Al₂NbNi in I4̄m2, no. 119, -1% uniaxial strain along [100]; PBEsol; N(E) within ~0.2 eV of E_F: 0.863 states/eV per atom; average v_F: 2.876 10⁵ m/s
ordered Cd₀.₅Hg₀.₅S in P3m1, no. 156, -2% uniaxial strain along [0001]; PBE; lowest zone-center optical phonon frequency (negative if imaginary): 28.31 cm-1
CoNiCuGa in F-43m; PBEsol; mass density: 9.247 g/cm^3; ⟨d_NN⟩: 2.446 Å; a-axis lattice constant: 5.649 Å; average of the 8 shortest interatomic distances from the Ga site: 2.446 Å
InGaNAs in P3m1, +2.4% biaxial strain in the (0001) plane; PBEsol; volume: 19.2 Å³/atom
ordered Mg₀.₅Cd₀.₅Co₂O₃ in Cm, no. 8; CHGNet 0.3.0 (machine-learned potential) (remark: not the ground state); polycrystalline shear modulus in the Voigt-Reuss-Hill approximation: 20.85 GPa; Young's modulus (Voigt–Reuss–Hill average): 57.96 GPa; Hill-averaged Poisson ratio: 0.390; longitudinal wave velocity of the polycrystalline aggregate: 4.803 km/s; transverse acoustic velocity v_T in polycrystalline form: 2.042 km/s; Debye temperature from elastic constants: 292.6 K
BrKO₃ in R3m, no. 160; PBEsol; volume: 16.7 Å³/atom; vs experiment: volume = 16.95 Å³/atom (diffraction)
NbSe₄W in P6̄m2, no. 187; rVV10; N(E) within ~0.2 eV of E_F: 0.489 states/eV per atom; polycrystalline shear modulus in the Voigt-Reuss-Hill approximation: 26.86 GPa; Young's modulus (Voigt–Reuss–Hill average): 68.15 GPa; elastic stiffness constant C11: 151.2 GPa; elastic stiffness constant C12: 43.42 GPa; elastic stiffness constant C13: 13.10 GPa
CoMn₇ in Pmmm, no. 47; PBE; magnetic moment per atom: 0.09 μB per atom
SbVSe4 in P-6m2; PBE+D3(BJ); a-axis lattice constant: 3.468 Å; lattice parameter c: 12.83 Å; mass density: 6.073 g/cm^3; ⟨d_NN⟩: 2.652 Å; shortest center-to-vertex distance in the V coordination polyhedron: 2.533 Å; longest V bond length in the first coordination shell: 2.533 Å
K₂Mn₃O₆Rb₂ in C2/m, no. 12; PBE+U; a-axis lattice constant: 10.04 Å; cell parameter along the b axis: 6.395 Å; lattice parameter c: 8.217 Å; β angle of the conventional unit cell: 90.40 °
S₄SnZr in P2/m, no. 10, -1% uniaxial strain along [001]; LDA; volume: 21.1 Å³/atom
IrNiPt₂Si₄ in Pm, no. 6, +3% biaxial strain in the (100) plane; PBE; N(E) within ~0.2 eV of E_F: 0.285 states/eV per atom
Fe₂W in P6₃/mmc, no. 194; PBEsol (remark: doubtful); magnetic moment per atom: 0.39 μB per atom
AlAs₂B in P3̄m1, no. 164; rVV10; N(E) within ~0.2 eV of E_F: 0.373 states/eV per atom
C in R-3m, -0.5% uniaxial strain along [11-20]; LDA (remark: without LO-TO splitting); highest phonon wavenumber at q = 0 (without LO–TO splitting): 1656 cm-1; vs experiment: unstrained C (diamond, Fd-3m): highest zone-centre phonon = 1331 cm⁻¹ (Raman)
C₂GeLi₃ in Imm2, no. 44, on the lattice of Li3SiC2; HSE06@PBE; computed E_g (direct): 1.710 eV
BiSbSe₄Sn, isolated sheet; PBE (remark: doubtful); VBM depth below vacuum: 5.61 eV
Co₂FeMnNi₄ in Pmm2, no. 25, +1% biaxial strain in the (010) plane; RPBE; N(E) within ~0.2 eV of E_F: 0.856 states/eV per atom; spin polarization near the Fermi level: -44.16 %; maximum site-projected spin moment: 3.231 Bohr magnetons
CoGe₂Ni₃Si₂ in Pm, no. 6, +2.4% biaxial strain in the (001) plane; PBEsol; longest Ge bond length in the first coordination shell: 2.834 Å; strain perpendicular to the (001) plane: -2.365 %
cubic perovskite BaBiO₃; vdW-DF2; volume: 18.7 Å³/atom; vs experiment: BaBiO3 (C2/m): volume = 16.51 Å³/atom (diffraction)
ordered In₀.₈Al₀.₂As in I4̄m2, no. 119, -0.8% uniaxial strain along [100]; PBEsol; strain energy: 0.444 meV atom⁻¹; uniaxial stress (tension positive): -0.608 GPa
6H-CGe, started as P63mc (form 2); SevenNet-0 (machine-learned potential); total energy with respect to the R3̄m structure: -164.1 meV atom⁻¹
BaO₄S in Cmcm, no. 63; PBEsol (remark: without LO-TO splitting); highest phonon wavenumber at q = 0 (without LO–TO splitting): 1077 cm-1; vs experiment: BaO4S (Pnma): highest zone-centre phonon = 1167 cm⁻¹ (Raman)
La₂O₇Zr₂ in Fd3̄m, no. 227, -2.4% uniaxial strain along [001]; PBEsol; volume: 13.9 Å³/atom; vs experiment: unstrained La2O7Zr2 (Fd-3m): volume = 14.26 Å³/atom (diffraction)
ordered Hf₀.₅Zr₀.₅O₂ in P4̄m2, no. 115, +3% uniaxial strain along [001]; r²SCAN; reciprocal of the direction-averaged inverse hole effective mass: 1.349 mₑ
GeNi₃PtSi₃ in Pm, no. 6, +1.2% biaxial strain in the (010) plane; PET-OMat-S (machine-learned potential); volume: 13.4 Å³/atom
Mg₇PbSe₆Te₂ in Amm2, no. 38, -1.2% uniaxial strain along [001]; HSE06@PBE; computed E_g (direct): 2.576 eV
cubic GeSe; LDA (VWN)+SOC (remark: doubtful: the gap is so narrow that the bands may be crossed or inverted); computed E_g (direct): 0.099 eV; vs experiment: GeSe (Pnma): smallest direct gap = 1.15 eV (single crystal, room-temperature absorption)
ordered W₀.₂₅Mo₀.₇₅N in P2/m, no. 10, +2.4% biaxial strain in the (010) plane; r²SCAN; longest Mo bond length in the first coordination shell: 2.228 Å; strain perpendicular to the (010) plane: -1.649 %
Bi₂Se in P3̄m1, no. 164, +3% biaxial strain in the (10-10) plane, other dimensions held; PBE (remark: doubtful); N(E) within ~0.4 eV of E_F: 0.495 states/eV per atom; strain energy: 12.02 meV atom⁻¹
ordered In₀.₂₅Ga₀.₇₅P in R3m, no. 160, -1.2% uniaxial strain along [1-100]; LDA; reciprocal of the direction-averaged inverse hole effective mass: 0.215 mₑ; strain energy: 1.180 meV atom⁻¹; uniaxial stress (tension positive): -1.511 GPa
NiAg in P-6m2; r²SCAN; average v_F: 3.795 10⁵ m/s; maximum site-projected spin moment: 0.594 Bohr magnetons